Within DFT (LDA), 2H-AlN is found to have an incompressibility of 211 GPa. In the lab, it shows a bulk modulus of 202 GPa (wurtzite).

Within r2SCAN0, chalcopyrite SnCdAs<sub>2</sub> is found to have an incompressibility of 61 GPa.

Within DFT-r2SCAN, rocksalt EuTe is found to have an incompressibility of 35 GPa. Experiment gives it a bulk modulus of 40 GPa (high-pressure compression).

Within PBEsol, Reuss's bound at 300 K, on the crystal relaxed again in that, alpha-Sn in #227 is found to have an incompressibility of 40 GPa. Experimentally, it has a bulk modulus of 42.6 GPa (α (diamond cubic)).

A-type La<sub>2</sub>O<sub>3</sub> was studied in revPBE+D3, Reuss's bound, as under hydrostatic pressure, where its incompressibility equals 111 GPa. Experimentally, it has a bulk modulus of 113 GPa (powder, high-pressure equation of state).

Within RPBE, rocksalt BaO is found to have an incompressibility of 62 GPa. In experiments on it, the bulk modulus is 70.7 GPa (298 K, adiabatic).

Ni3V2O8 in Cmce was studied in HSE06+D3 (remark: D3 may have made this false), where its incompressibility equals 154 GPa. When it is measured, the bulk modulus is 143 GPa (powder, high-pressure X-ray diffraction to 7.6 GPa).

Within RPBE, Reuss's bound, as under hydrostatic pressure, hausmannite (Mn<sub>3</sub>O<sub>4</sub>) is found to have an incompressibility of 90 GPa. Experiment gives Mn3O4 (I41/amd) a bulk modulus of 132.6 GPa (synchrotron X-ray diffraction to 7.2 GPa).

bixbyite In2O3 in Ia-3 was studied in HSEsol, where its incompressibility equals 183 GPa. In the lab, it shows a bulk modulus of 178.9 GPa (cubic).

Within BLYP, CsCl-type AgLa is found to have an incompressibility of 46 GPa. In the lab, AgLa (Pm-3m) shows a bulk modulus of 48.9 GPa (270 K, from measured elastic constants).

dolomite (CaMgC<sub>2</sub>O<sub>6</sub>) was studied in HSEsol, where its incompressibility equals 101 GPa. In experiments on it, the bulk modulus is 94.1 GPa (dolomite, single crystal, high-pressure single-crystal X-ray diffraction).

rock-salt KBr in Fm-3m was studied in PET-OMAD, Reuss's bound at 300 K, on a structure that the potential relaxed and DFT didn't, where its incompressibility equals 12 GPa. In experiments on KBr (Fm-3m), the bulk modulus is 15.39 GPa (NaCl structure, 298 K, from single-crystal elastic constants).